First-principles data

TiRu5Al4 in P4/mmm, P = 10 GPa | PET-OMat-S (machine-learned potential) | mean atomic volume 13 A^3/atom
Sc2Rh4ZnAl in R-3m | r²SCAN+rVV10 | mean atomic volume 15 A^3/atom
Na2ZnSnSe4 in I-42m, I-42m order with 33% unlike pairs | DFT-HSE06 | mean atomic volume 24 A^3/atom
CuAgSbO3 in Pc | DFT-r2SCAN | mean atomic volume 13 A^3/atom
SnClF3 in Cmcm, P = 4 GPa | HSE06+D3 | mean atomic volume 16 A^3/atom
Pt2NiAl3 in P-4m2, at 16 GPa | DFT-PBEsol | mean atomic volume 15 A^3/atom
B6NP4As in P3m1, P = 10 GPa | DFT-r2SCAN | mean atomic volume 11 A^3/atom
MnFe8Pt2Pd in Amm2 | DFT-r2SCAN (remark: not the ground state) | mean atomic volume 13 A^3/atom
Zr2Pd2InBi in I-42d | DFT (LDA) | mean atomic volume 21 A^3/atom
SnSi3CGe3 in P3m1 | DFT-PBEsol | mean atomic volume 20 A^3/atom
Sr3RuFe2O9 in P-3m1, biaxially strained by -1% in the (11-20) plane | PET-OMat-S (machine-learned potential) | mean atomic volume 12 A^3/atom
La2Dy2Ge2O in I4/mmm | SevenNet-0 (machine-learned potential) | mean atomic volume 25 A^3/atom
La8Au2Ag in C2/m | PET-MAD-S 1.6 (machine-learned potential) | mean atomic volume 31 A^3/atom
Li3VS3Te in R3m | DFT-HSE06 | mean atomic volume 28 A^3/atom
VHfCN in R3m, -1.5% uniaxial strain along [1-100] | DFT-PBEsol | mean atomic volume 10 A^3/atom
L12 YPt3 in Pm-3m | DFT (LDA) | mean atomic volume 16 A^3/atom; vs experiment: volume = 16.93 Å³/atom (diffraction)
Lu3PBi2 in P-3m1, biaxially strained by -1.5% in the (0001) plane | DFT-r2SCAN | mean atomic volume 26 A^3/atom
Mn2Ni4PtPd in Pmmm, +2.25% biaxial strain in the (001) plane | MACE-MPA-0 (machine-learned potential) | mean atomic volume 13 A^3/atom
Ta3Co5 in Cmmm, P = 8 GPa | EAM (force field) (remark: doubtful: it relaxed to a cell whose proportions differ from the given one's by over 8%) | mean atomic volume 13 A^3/atom
Pt7Ni5 in Pmm2 | DFT-PBEsol | mean atomic volume 13 A^3/atom
Ba5As2OTe in P4/mmm | LAK | mean atomic volume 37 A^3/atom
Lu6NiIn2 in P-62m | DFT-r2SCAN | mean atomic volume 25 A^3/atom
Cd7S5SeTe in R3m, at 3 GPa | DFT-r2SCAN | mean atomic volume 21 A^3/atom
rock-salt TaC in Fm-3m, -2.4% biaxial strain in the (111) plane | DFT-r2SCAN | mean atomic volume 11 A^3/atom; vs experiment: unstrained TaC (Fm-3m): volume = 11.04 Å³/atom (diffraction)